First-principles data

At the LAK level, orthorhombic LaGaO3 in Pnma shows a bulk modulus B of 172 GPa. When LaGaO3 (Pnma) is measured, the bulk modulus is 172 GPa (isothermal equation of state from diffraction to 2.2 GPa).
According to PBE0, spinel ZnCr2S4 in Fd-3m has a bulk modulus B of 97 GPa. In experiments on it, the bulk modulus is 96 GPa (300 K, synchrotron powder XRD in a diamond anvil cell with helium).
At the B3LYP level, pyrite CoS2 shows a bulk modulus B of 61 GPa. When it is measured, the bulk modulus is 118.3 GPa (cattierite, single crystal, isothermal, linear P-V fit to 3.6 GPa, static compression).
According to LDA, orthorhombic OsB2 has a bulk modulus B of 342 GPa. In the lab, it shows a bulk modulus of 365 GPa (X-ray diffraction under pressure).
At the RPBE level, TiBe12 in I4/mmm shows a bulk modulus B of 121 GPa. Experimentally, TiBe12 (I4/mmm) has a bulk modulus of 134 GPa (298 K, adiabatic).
At the HSE06 level, scheelite-type PbMoO4 shows a bulk modulus B of 70 GPa. Experimentally, PbMoO4 (I41/a) has a bulk modulus of 70.8 GPa (wulfenite, single crystal, 298 K, adiabatic).
According to revTPSS, Reuss's bound, as under hydrostatic pressure, 1T-VSe2 in P-3m1 has a bulk modulus B of 19 GPa. Measurements on it find a bulk modulus of 46.5 GPa (1T trigonal, 300 K, high-pressure powder x-ray diffraction).
At the BEEF-vdW, Reuss's bound, as under hydrostatic pressure level, tellurobismuthite (Bi2Te3) shows a bulk modulus B of 7 GPa. Experiment gives it a bulk modulus of 28.1 GPa (powder, equation-of-state fit below 3.2 GPa).
At the PET-OMat, Reuss's bound at 300 K, on a structure that the potential relaxed and DFT didn't level, ReB4 in P63/mmc shows a bulk modulus B of 269 GPa.
At the BEEF-vdW, Reuss's bound, as under hydrostatic pressure level, kagome CsTi3Bi5 shows a bulk modulus B of 16 GPa.
At the vdW-DF3-opt2 level, zinc blende CdSe shows a bulk modulus B of 49 GPa. When CdSe (P63mc) is measured, the bulk modulus is 55 GPa.
At the PBE+D3 level, Ti2SnC MAX phase in P63/mmc shows a bulk modulus B of 150 GPa. When it is measured, the bulk modulus is 152 GPa (211 MAX phase, hexagonal, powder, 300 K, high-pressure synchrotron XRD in DAC).
At the AFQMC, under hydrostatic pressure level, chalcopyrite ZnSiP2 in I-42d (geometry: r2SCAN) (remark: in a supercell of 8 atoms, carried to the infinite crystal by the RPA) shows a bulk modulus B of 98 GPa. Measurements on it find a bulk modulus of 97.5 GPa (powder).
According to PBEsol, Rh in Fm-3m has a bulk modulus B of 297 GPa. Measurements on it find a bulk modulus of 270.4 GPa (measurement temperature between 1 and 300 K).
At the MS2 level, wolframite InTaO4 in P2/c shows a bulk modulus B of 185 GPa. In the lab, InTaO4 (P2/c) shows a bulk modulus of 179 GPa (powder, X-ray diffraction under pressure).
At the MS2 level, α-B6O shows a bulk modulus B of 241 GPa. When it is measured, the bulk modulus is 181 GPa.
According to BLYP, Reuss's bound, as under hydrostatic pressure, MnB4 in P21/c has a bulk modulus B of 234 GPa. In experiments on it, the bulk modulus is 254 GPa (monoclinic, Peierls-distorted, synchrotron powder X-ray diffraction in diamond anvil cell).
At the r²SCAN level, ulexite (NaCaB5O6(OH)6·5H2O) shows a bulk modulus B of 39 GPa.
At the r²SCAN level, Ta4AlC3 in P63/mmc shows a bulk modulus B of 253 GPa. In experiments on Ta4AlC3 (P63/mmc), the bulk modulus is 260 GPa.
According to PBE0, L12-ordered CoPt3 has a bulk modulus B of 225 GPa.
At the vdW-DF-cx level, cubic BaF2 in Fm-3m shows a bulk modulus B of 59 GPa. Experimentally, it has a bulk modulus of 58.1 GPa (298 K, ultrasonic pulse superposition).
At the RPA level, zinc blende BAs (geometry: r2SCAN) shows a bulk modulus B of 142 GPa. When it is measured, the bulk modulus is 142 GPa (cubic, single crystal).
According to B3LYP, zircon ErVO4 has a bulk modulus B of 139 GPa. As measured, ErVO4 (I41/amd) has a bulk modulus of 134 GPa (single crystal, single-crystal XRD in helium).
According to rVV10, rock salt CsF has a bulk modulus B of 29 GPa. In experiments on CsF (Fm-3m), the bulk modulus is 23.5 GPa (rock-salt).
According to B3LYP, otavite (CdCO3) has a bulk modulus B of 95 GPa. Experimentally, it has a bulk modulus of 97 GPa (calcite structure, powder, 300 K, high-pressure energy-dispersive XRD).
According to vdW-DF3-opt2, SrIn2As2 in P63/mmc has a bulk modulus B of 47 GPa.
At the rVV10 level, goslarite (ZnSO4·7H2O) shows a bulk modulus B of 30 GPa.
At the r²SCAN level, body-centered cubic V shows a bulk modulus B of 193 GPa. Measurements on V (Im-3m) find a bulk modulus of 161.9 GPa (298 K).
According to r2SCAN+D4, Nb2SnC MAX phase has a bulk modulus B of 175 GPa. In the lab, Nb2SnC (P63/mmc) shows a bulk modulus of 180 GPa (MAX phase).
According to BLYP, DyVO4 in I41/amd has a bulk modulus B of 122 GPa. Measurements on it find a bulk modulus of 118 GPa (powder, high-pressure X-ray diffraction in boron nitride).
At the RPA level, antifluorite Na2S in Fm-3m (geometry: r2SCAN) (remark: on PBEsol's orbitals, and not r²SCAN's) shows a bulk modulus B of 31 GPa. As measured, it has a bulk modulus of 49.4 GPa (antifluorite).
According to AM05, Cr3C2 in Pnma has a bulk modulus B of 352 GPa. Experiment gives Cr3C2 (Pnma) a bulk modulus of 292 GPa (powder, synchrotron XRD in a diamond anvil cell to 44.5 GPa).